DFT results

rhombohedral Ge4 Se4 Sn1 Te1 (R3m) by PBEsol => Hill shear modulus 29.63 GPa, Hill-averaged Young's modulus 73.39 GPa, second-order elastic constant C11 106.5 GPa, second-order elastic constant C12 23.26 GPa, second-order elastic constant C13 30.13 GPa
tetragonal Cu2 Hg1 Pb1 S4 (I-42m), at 1 GPa by PBEsol => atomic volume 21 Å³/atom
orthorhombic Ba2 Ge1 Se4 (Ama2) by PBEsol => bulk modulus 28 GPa
β-W-type Nb3In, -0.5% biaxial strain in the (110) plane by PBEsol => atomic volume 18 Å³/atom [expt.: unstrained Nb3In (Pm-3n): volume 18.64 Å³/atom (diffraction)]
rhombohedral Hf1 O3 Pb1 (R3m) by PBEsol => second-order elastic constant C33 210.7 GPa, second-order elastic constant C44 62.14 GPa, Poisson's ratio (Voigt–Reuss–Hill average) 0.297, isotropic aggregate VP 4.830 km s⁻¹, S-wave velocity of the polycrystalline material 2.595 km s⁻¹, Debye temperature derived from elastic moduli 357.1 K
cubic Ge2 Ir1 (Fm-3m) by r2SCAN+rVV10 => calculated band-gap energy 0.0 eV
orthorhombic Cd3 S2 Te2 Zn1 (Fmm2) by HSE06 => calculated band-gap energy 1.4 eV
rhombohedral Cd2 Se5 Zn3 (R3m), on the lattice of Mg2Zn3Se5 by DD-r2SCANH+SOC => calculated minimum direct energy gap 2.125 eV
monoclinic S1 Se3 Sn1 Ti1 (Cm) by PET-MAD-S 1.6+D3(BJ) (machine-learned potential) (remark: doubtful) => atomic volume 23 Å³/atom
cubic N1 Ta1 (Pm-3m) by r²SCAN => density of electronic states g(E) within roughly 0.2 eV on either side of the Fermi level 0.693 states/eV per atom, free-carrier plasma energy averaged over all directions 4.870 eV, orientationally averaged ρλ figure of merit 8.441 10⁻¹⁶ Ω m²
rhombohedral Al1 Sb1 Te1 Zn1 (R3m) by PET-OMAD-S+D3(BJ) (machine-learned potential) => atomic volume 28 Å³/atom
trigonal Hg1 Se1 (P3_221), -1.5% uniaxial strain along [1-100] by SevenNet-l3i5 (machine-learned potential) => frequency of the lowest Γ-point optical mode (negative values denote imaginary frequencies) 18.92 cm^-1
rhombohedral Al6 Cu2 Nb3 Ti1 (R3m) by PBEsol => ΔHf -0.4 eV/atom
rhombohedral Al1 As1 Ga3 P3 (R3m) by PBEsol => atomic volume 21 Å³/atom
matlockite-type CeOBr by MACE-MPA-0 (machine-learned potential) => frequency of the lowest Γ-point optical mode (negative values denote imaginary frequencies) 91.76 cm^-1
tetragonal Ni1 Ta1 (P4/mmm), on the lattice of TaPt by r²SCAN => avg. NN distance rNN 2.803 Å, mean bond length between the Ni site and its 12 nearest neighbours 2.836 Å
trigonal Be1 H1 Sb1 Sr1 (P3m1) by AM05 => calculated minimum direct energy gap 2.069 eV
orthorhombic Ag5 Ti3 (Amm2) by EAM (force field) => bulk modulus 114 GPa
hexagonal F6 In1 Th1 Tl1 (P-6), -1.5% biaxial strain in the (0001) plane by HSE06 => frequency of the lowest Γ-point optical mode (negative values denote imaginary frequencies) 12.81 cm^-1
tetragonal Au1 Cu1 Si2 Sr1 (I-4m2) by PET-OMAD-S (machine-learned potential) => second-order elastic constant C44 62.20 GPa, Poisson's ratio (Voigt–Reuss–Hill average) 0.260, isotropic aggregate VP 4.643 km s⁻¹, S-wave velocity of the polycrystalline material 2.643 km s⁻¹, Debye temperature derived from elastic moduli 333.1 K
TlLiCu2Br4 (I222) by r²SCAN => ΔHf -0.9 eV/atom
In3Al2N2Sb3 (R3m) by HSE06 (remark: doubtful: it includes the strain energy of another functional's geometry) => ΔHf 0.1 eV/atom
tetragonal Ge1 S2 (I-42d), +1.2% uniaxial strain along [110] by MACE-MPA-0 (machine-learned potential) => atomic volume 25 Å³/atom [expt.: unstrained Ge1 S2 (I-42d): volume 22.88 Å³/atom (diffraction)]
triclinic Al1 Br3 Cl3 Rb1 (P1) by r2SCAN+D3(BJ)-ATM (remark: doubtful: it includes the strain energy of another functional's geometry) => ΔHf -1.5 eV/atom